Computed values

Formula	Symmetry	System	measured	Method	Remark	Result
MoRu	P6̄m2	-	-	r²SCAN	doubtful: it includes the strain energy of another functional's geometry	formation energy per atom 0.11 eV atom⁻¹
t-zirconium(IV) oxide	-	+1.6% strain along [100], no Poisson relaxation	unstrained ZrO2 (tetragonal, P42/nmc): static permittivity 26 (ceramic, 298 K, at 100 kHz)	PBEsol	-	low-frequency dielectric constant 82.1
In₅GaN₆	P31m	-	-	rev-vdW-DF2	-	volume per atom 15.0 Å³ per atom
Ta₃SnTe₆	P6₃/mcm	-	-	WC	doubtful: it includes the strain energy of another functional's geometry	formation energy per atom -0.29 eV atom⁻¹
gamma-gallium monoselenide	-	under biaxial strain of +1% in the (0001) plane	unstrained GaSe (R3m): band gap 2.0 eV	HSE06@PBE	-	calculated energy gap 1.41 eV
O3-NaCoO2	R-3m	-4.5% uniaxial strain along [0001]	-	GLLB-SC	-	calculated Eg^dir 2.544 eV
NiWSi4	F222	-	-	LDA	doubtful: it includes the strain energy of another functional's geometry	formation energy per atom -0.05 eV atom⁻¹
Li₄AgBr₅	R3̄m	-	-	PET-MAD-S 1.6 (machine-learned potential)	-	stiffness matrix element C44 17.28 GPa; Voigt-Reuss-Hill Poisson ratio ν_VRH 0.262; speed of sound (longitudinal, polycrystalline) 3.600 km s⁻¹; polycrystalline shear wave velocity 2.045 km s⁻¹; ΘD (elastic) 244.2 K
ordered Hf₁.₅Zr₀.₅CN	I4/mmm	under biaxial strain of -0.75% in the (001) plane	-	r²SCAN	-	a 4.559 Å; unit-cell edge length c 9.205 Å; volumetric mass density 11.78 g/cc; average nearest-neighbor distance 2.278 Å; minimum first-shell distance around C 2.277 Å; longest center-to-vertex distance in the C coordination polyhedron 2.326 Å
WZrS₂Se₂	Pm	-	-	r²SCAN+D3(BJ)	-	mean distance between the zirconium site and the 6 closest atoms 2.613 Å
Ba₂BiNbO₆	P4/mmm	-	-	PBE	-	volume per atom 16.3 Å³ per atom
MgF₂ (magnesium difluoride)	Pa3̄	-	MgF2 (P42/mnm): band gap 12.2 eV	revPBE+D3(BJ)	-	calculated Eg^dir 6.779 eV
CoPtCu	P3m1	-	-	r²SCAN	not the ground state	near-Fermi-level density of states (DOS, window half-width ≈ 0.4 eV) 0.725 states/eV per atom; largest atomic spin magnetic moment 2.089 Bohr magnetons
K₃Ta₂NbO₉	P4/mmm	shear strain of +2.25% between the [100] and [001] directions	-	r²SCAN	-	E(ε) − E(0) 2.119 meV atom⁻¹; stress in shear 2.375 GPa
Cu₃In₅Sn₃Sb	Amm2	-	-	revPBE+D3(BJ)	-	near-Fermi-level density of states (DOS, window half-width ≈ 0.4 eV) 0.403 states/eV per atom
half-Heusler MnNiSb	F4̄3m	-	volume 17.35 Å³/atom (diffraction)	PBE	-	volume per atom 17.2 Å³ per atom